PBEsol+DMFT at 600 K with a fixed double counting, paramagnetic gives YCo3Cu2 [P6/mmm] (double counting: fixed, kelvin: 600) a charge gap of the paramagnetic DMFT solution of 0.0 eV, a correlation-induced mass enhancement calculated with DMFT of 2.5, a linear specific-heat coefficient γ (DMFT, per f.u.) of 103.9 mJ/(mol K²), a DMFT long-time local moment along one axis in the paramagnetic state, maximum over sites of 0.8 Bohr magnetons and a maximum root-mean-square z component of the instantaneous local moment in DMFT of 1.59 Bohr magnetons.

r²SCAN+rVV10 gives Cl8Hg2PdTl2 [C2/m] a theoretical density of 5.87 g/cc, an energy relative to competing phases of -16 meV atom⁻¹ and an E_coh per atom of 2.59 eV atom⁻¹.

r²SCAN gives AgCo3CrSe5 [P3m1] a magnetic moment per atom of 0.00 μ_B/atom.

r²SCAN gives OsBe2 [P-62m] a theoretical density of 10.63 g/cc, an energy relative to competing phases of 423 meV atom⁻¹, an E_coh per atom of 5.14 eV atom⁻¹ and a density of states at the Fermi energy of 0.35 per eV per atom.

r²SCAN+rVV10 predicts that CuNbSe6Zr2 [R-3] has a magnetic moment per atom of 0.00 μ_B/atom.

r²SCAN+rVV10 gives F3Y [Pm-3m] a theoretical density of 2.96 g/cc and an E_coh per atom of 6.13 eV atom⁻¹. Experiment gives F3Y (Pnma) a density of 5.069 g/cm³ and a cohesive energy of 6.14 eV per atom (heats of formation).

r²SCAN+U gives CoO4U [Imma] an average volume per atom of 12.3 Å³ per atom. In the lab, it shows a volume of 12.23 Å³/atom (diffraction).

r²SCAN predicts that Ni2GaSi3 [R3m] has a ΔHf of -0.38 eV atom⁻¹.

r²SCAN+U gives Na3Fe2(PO4)3 [C2/c] an average volume per atom of 11.9 Å³ per atom. In the lab, it shows a volume of 11.75 Å³/atom (diffraction).

r²SCAN predicts that Mo2Nb2O11 [Imm2] has a theoretical density of 4.57 g/cc, an energy relative to competing phases of 31 meV atom⁻¹ and an E_coh per atom of 6.12 eV atom⁻¹.

r²SCAN predicts that FeIr6Mn3 [I4/mmm] (remark: the magnetic order is undecided) has a maximum local magnetic moment of 3.49 Bohr magnetons, a μ0M of 0.27 T, an absolute DOS spin polarization at EF of 13 % and a min(E_non-FM) − EFM of -281 meV per magnetic atom.

r²SCAN gives VMnGe2 [P21] a theoretical density of 7.22 g/cc, an energy relative to competing phases of 80 meV atom⁻¹, an E_coh per atom of 4.08 eV atom⁻¹ and a density of states at the Fermi energy of 0.55 per eV per atom.

PBE gives Ag2Cs2Se4Ti [P42/mcm] an average volume per atom of 31.9 Å³ per atom.

r²SCAN+rVV10 predicts that Cs2Cu2TiSe4 [P42/mcm] has a magnetic moment per atom of 0.00 μ_B/atom.

r²SCAN gives NaO8TlW2 [I-4] a magnetic moment per atom of 0.00 μ_B/atom.

r²SCAN+U predicts that Na3Ni3O8Pt [C2/m] has a ΔHf of -1.26 eV atom⁻¹.

r²SCAN gives AgCl5Li4 [I-4] a magnetic moment per atom of 0.00 μ_B/atom.

r²SCAN gives F7Li2Mg2Na [I4/mmm] a magnetic moment per atom of 0.00 μ_B/atom.

r²SCAN+rVV10 gives CsMn2NaP2 [P4mm] a ΔHf of -0.66 eV atom⁻¹.

r²SCAN predicts that Hf3Ir5B2 [P4/mbm] has a ΔHf of -0.89 eV atom⁻¹.

r²SCAN predicts that Ba2CuO6Os [I4/mmm] has a theoretical density of 7.77 g/cc, an energy relative to competing phases of 9 meV atom⁻¹, an E_coh per atom of 5.26 eV atom⁻¹ and a density of states at the Fermi energy of 0.61 per eV per atom.

r²SCAN gives CaCdSr [P4/mbm] an average volume per atom of 37.7 Å³ per atom.

r²SCAN predicts that CsCu4IS4 [Cmmm] has a ΔHf of -0.44 eV atom⁻¹.

PBE gives SiWZr [Pnma] a ΔHf of -0.65 eV atom⁻¹.